Formula  Space group  Theory  Result  expt.
triclinic C4H5O3F3  P-1  r2SCAN+rVV10  elastic modulus c45 -1.6 GPa; elastic modulus c46 -0.4 GPa; elastic modulus c56 1.5 GPa  -
orthorhombic Mo3Cr2MnB4  Amm2  r²SCAN  elastic modulus c44 186 GPa; elastic modulus c55 214 GPa; elastic modulus c66 241 GPa  -
monoclinic Zr3Te4  C2/m  r2SCAN+rVV10  elastic modulus c46 8.9 GPa  -
triclinic Bi(N3)3  P-1  r2SCAN+rVV10  elastic modulus c11 50.4 GPa; elastic modulus c12 7.5 GPa; elastic modulus c13 13.6 GPa; elastic modulus c22 47.7 GPa; elastic modulus c23 15.4 GPa; elastic modulus c33 77.6 GPa  -
orthorhombic BaCu2CoSe4  Ama2  r²SCAN  elastic modulus c11 79.4 GPa; elastic modulus c12 34.9 GPa; elastic modulus c13 37.3 GPa; elastic modulus c22 66.5 GPa; elastic modulus c23 31.7 GPa; elastic modulus c33 70.0 GPa  -
orthorhombic Na4(SeO4)2·3H2O  Fdd2  r²SCAN  elastic modulus c11 70.5 GPa; elastic modulus c12 24.7 GPa; elastic modulus c13 27.2 GPa; elastic modulus c22 47.1 GPa; elastic modulus c23 21.3 GPa; elastic modulus c33 49.5 GPa  -
rhombohedral CrVS3  R-3  r²SCAN  elastic modulus c11 159 GPa; elastic modulus c12 50.8 GPa; elastic modulus c13 69.0 GPa; elastic modulus c33 173 GPa; elastic modulus c44 80.2 GPa; elastic modulus c14 -13.6 GPa  -
Rb2U3O8(IO3)4  P-1  r²SCAN  elastic modulus c24 -2.7 GPa; elastic modulus c25 7.2 GPa; elastic modulus c26 -8.4 GPa; elastic modulus c34 -4.9 GPa; elastic modulus c35 -1.3 GPa; elastic modulus c36 -0.2 GPa  -
orthorhombic La2SnO5  Pnma  r²SCAN  elastic modulus c11 191 GPa; elastic modulus c12 105 GPa; elastic modulus c13 92.1 GPa; elastic modulus c22 256 GPa; elastic modulus c23 126 GPa; elastic modulus c33 212 GPa  -
triclinic Y6NiBr10  P-1  r2SCAN+rVV10  elastic modulus c44 14.4 GPa; elastic modulus c55 13.3 GPa; elastic modulus c66 13.9 GPa; elastic modulus c14 0.8 GPa; elastic modulus c15 0.3 GPa; elastic modulus c16 -0.8 GPa  -
orthorhombic La3Rh7P2  Cmmm  r²SCAN  elastic modulus c11 210 GPa; elastic modulus c12 127 GPa; elastic modulus c13 111 GPa; elastic modulus c22 206 GPa; elastic modulus c23 113 GPa; elastic modulus c33 200 GPa  -
orthorhombic La2GaSi2  Immm  r²SCAN  elastic modulus c11 101 GPa; elastic modulus c12 29.4 GPa; elastic modulus c13 62.1 GPa; elastic modulus c22 93.0 GPa; elastic modulus c23 52.8 GPa; elastic modulus c33 151 GPa  -
diamond cubic Si  -  r²SCAN  elastic modulus c11 168 GPa; elastic modulus c12 61.5 GPa; elastic modulus c44 81.3 GPa  C11 = 166 GPa (diamond, ultrasonic wave propagation), C12 = 63 GPa (single crystal), C44 = 79.6 GPa (diamond, single crystal, pure)
Mg3PtBi  P21/m  r²SCAN  elastic modulus c44 25.4 GPa; elastic modulus c55 16.0 GPa; elastic modulus c66 10.0 GPa; elastic modulus c15 -3.9 GPa; elastic modulus c25 0.2 GPa; elastic modulus c35 1.6 GPa  -
La2CuAu2  C2/m  r²SCAN  elastic modulus c46 -0.9 GPa  -
tetragonal Y3Pd12Bi  P4/mmm  r²SCAN  elastic modulus c11 198 GPa; elastic modulus c12 109 GPa; elastic modulus c13 112 GPa; elastic modulus c33 193 GPa; elastic modulus c44 68.9 GPa; elastic modulus c66 65.4 GPa  -
TiW3P4  Pm  r²SCAN  elastic modulus c44 95.8 GPa; elastic modulus c55 180 GPa; elastic modulus c66 173 GPa; elastic modulus c15 -4.1 GPa; elastic modulus c25 -2.0 GPa; elastic modulus c35 1.7 GPa  -
monoclinic MgRuGa2  P21/c  r²SCAN  elastic modulus c11 155 GPa; elastic modulus c12 72.5 GPa; elastic modulus c13 66.7 GPa; elastic modulus c22 150 GPa; elastic modulus c23 97.0 GPa; elastic modulus c33 186 GPa  -
monoclinic BaNi2In2  C2/m  r²SCAN  elastic modulus c46 1.8 GPa  -
tetragonal ScHfBi  I4/mmm  r²SCAN  elastic modulus c11 114 GPa; elastic modulus c12 70.8 GPa; elastic modulus c13 60.7 GPa; elastic modulus c33 153 GPa; elastic modulus c44 35.3 GPa; elastic modulus c66 62.4 GPa  -
tetragonal VFe6Ge  P4/mmm  r²SCAN  elastic modulus c11 236 GPa; elastic modulus c12 25.0 GPa; elastic modulus c13 143 GPa; elastic modulus c33 215 GPa; elastic modulus c44 109 GPa; elastic modulus c66 31.2 GPa  -
tetragonal SrLa2Mn6Ge6  I4/mmm  r²SCAN  elastic modulus c11 152 GPa; elastic modulus c12 26.6 GPa; elastic modulus c13 43.5 GPa; elastic modulus c33 117 GPa; elastic modulus c44 58.6 GPa; elastic modulus c66 48.6 GPa  -
triclinic Pb6B10O21  P-1  r²SCAN  elastic modulus c44 35.9 GPa; elastic modulus c55 24.6 GPa; elastic modulus c66 34.5 GPa; elastic modulus c14 4.3 GPa; elastic modulus c15 -13.3 GPa; elastic modulus c16 5.3 GPa  -
Ca4Ti4O11  P1  r2SCAN+U  elastic modulus c45 9.4 GPa; elastic modulus c46 -3.9 GPa; elastic modulus c56 0.9 GPa  -